First-principles data

C22H12S4 in P-1, pressurized to 4 GPa | PET-MAD-S 1.6+D3(BJ) (machine-learned potential) | volume per atom: 9.1 Å3/atom; vs measured: C22H12S4 (P-1) at ambient pressure: volume 10.92 Å³/atom (93 K, diffraction)
C6H18Si2Te in C2/c | PBE0 | theoretical direct band gap: 5.807 eV
NbPd3Au5 in Imm2 | r²SCAN (remark: doubtful: the average over energy may be far from the value at the Fermi level itself, and can even change the other way) | density of states N(E) averaged over approximately EF ± 0.2 eV: 0.761 states/eV per atom
ScTaCo in P4/nbm | r2SCAN+rVV10 | theoretical bandgap energy: 0.00 eV
Li2ZnBr2I2 in P1, +1% axial strain in the [010] direction | HSE | first-shell Br bond distance (max.): 2.546 Å | average lateral strain: -0.386 %
Y2Sn3Si2 in C2/m | GGA-PBEsol | theoretical bandgap energy: 0.00 eV
CeAu2Si2 in I4/mmm | r²SCAN | optical reflectance for 589 nm light: 52.67 % | index of refraction n for 589 nm light: 3.526 | extinction coefficient at 589 nm: 3.052 | index of refraction n for 193 nm light: 1.696 | extinction coefficient at 193 nm: 2.017
BaDyO6I in P312 | GGA-PBEsol | max. atomic spin moment ms: 4.849 Bohr magnetons
Na2Zn2GeSn in P-6m2 | GGA-PBEsol | theoretical density: 4.932 g/cm^3 | mean nearest-neighbour distance: 2.782 Å | cell parameter a: 4.539 Å | length of lattice vector c: 6.946 Å | average nearest-neighbor distance at the 12-coordinate Na site: 3.144 Å
Np2Te5 in P42/nmc, +1.5% axial strain in the [110] direction | HSE | theoretical bandgap energy: 0.00 eV
Sn3Ge3Si2 in R3m | GGA-PBEsol | formation energy from the elements: 0.14 eV atom⁻¹
CoPt2Pd2 in I4/mmm, pressurized to 10 GPa | GGA-PBEsol | cell parameter a: 2.673 Å | length of lattice vector c: 18.83 Å | theoretical density: 16.34 g/cm^3 | mean nearest-neighbour distance: 2.608 Å | shortest Co–X distance (X in the first shell): 2.565 Å | first-shell Co bond distance (max.): 2.673 Å